crystal; symmetry; system; theory; remark; result; measured
V3FePt2; P4/mmm; -; r²SCAN; -; "shear modulus G 95 GPa; modulus of elasticity in tension 245 GPa"; -
SrAl2C2; P-3m1; -; r2SCANh; -; net spin moment 0.0 μ_B/atom; -
NaInSi2O6; C2/c; -; HSE06; -; E_f -2.5 eV per atom; -
Lu3Al3Ti2O12; Ia-3d; neutral V(Al) center, aluminum-rich environment; r²SCAN; -; E_form 1.9 eV; -
Sr2CuVO6; Fm-3m; -; r²SCAN; -; "highest magnetic moment on any atom 0.94 μ_B; saturation magnetic polarisation Js 0.00 T; energy advantage of parallel spin alignment over the best alternative arrangement -140 meV per magnetic atom"; -
Y3Ge4; Cmcm; -; r²SCAN; -; "Wulff shape elongation 1.04; flatness of the Wulff construction 1.05; area fraction of the dominant facet family in the Wulff shape 23 %; mean specific surface energy of the Wulff polyhedron 1.03 J/m²; energy of formation of a 5 nm nanocrystal -0.689 eV per atom; Wulff crystal sphericity 0.95"; -
MoO3; P31c; -; r2SCAN+U; -; volume per atom 12 Å3/atom; MoO3 (Pnma): volume = 12.69 Å³/atom (diffraction)
Li3IrPd4Cd4In4(001); P4/mmm; -; r²SCAN; on the LiPd side of (001), C next to Li and Pd, H to Pd; final-state energy for CH4 dissociation onto adjacent sites (r2SCAN) 0.86 eV; -
Pd16AlBi7; P4/mmm; -; r²SCAN; -; net spin moment 0.0 μ_B/atom; -
Ni5CuZn2N(201); P4/mmm; -; the study of adsorption in HSE06 (starting from r2SCAN's structures); -; "HSE06-calculated nitrogen adsorption energy ΔE_N -0.41 eV; HSE06-calculated oxygen adsorption energy ΔE_O -0.42 eV; ΔΔE_ads(N − O) from HSE06 hybrid DFT 0.01 eV"; -
AgTaO3; Pnma; -; PBEsol; -; volume per atom 12 Å3/atom; AgTaO3 (R3c): volume = 12.10 Å³/atom (diffraction)
PdSbO4; P21/c; -; r²SCAN; -; volume per atom 12 Å3/atom; -
KAsTeO6; P-31c; -; r²SCAN; -; "density ρ 4.25 g/cm^3; signed distance to the hull of all other phases (positive above) -67 meV atom⁻¹; cohesive energy 3.97 eV per atom"; -
PdSnTe3; R-3m; scheme: MBD-FI, parts: layers; HSE06+TS (on r2SCAN+rVV10's structures); -; HSE06+TS exfoliation energy 30.8 meV/Å^2; -
Hf3TaN2; Cmcm; -; r²SCAN; -; calculated band gap 0.0 eV; -
Mg12Sb6ON17; P1; -; r2SCANh; -; calculated band gap 1.2 eV; -
WO3; R3c; -; HSE06; -; calculated smallest direct band-gap energy Eg,dir 3.54 eV; WO3 (P21/c): smallest direct gap = 3.5 eV (direct optical gap, photoelectrochemical)
FePd; P4/nmm; neutral V(Fe) center, iron-rich environment; r²SCAN; -; E_form 1.4 eV; -
Ba2CaO3; P-3m1; -; r²SCAN; -; bulk modulus B 84 GPa; -
Cs2Zr3Nb6Sn4C6; R-3; -; r²SCAN; -; bulk modulus B 42 GPa; -
PbCu16Mg8Si7Se24S8; Cm; -; r2SCANh; -; "calculated Eg^SOC 1.16 eV; density ρ 4.57 g/cm^3; signed distance to the hull of all other phases (positive above) 24 meV atom⁻¹"; -
rocksalt SrTe; -; -; an optimally tuned hybrid (PBE-based); -; "tuned short-range Hartree–Fock exchange fraction 41.4 %; spread of the Wannier function used for tuning 3.10 Å²"; -
CsLiO; Pnma; -; HSE06; -; volume per atom 20 Å3/atom; -
Ni5Cr2O8; P-3; -; r²SCAN; -; E_f -1.6 eV per atom; -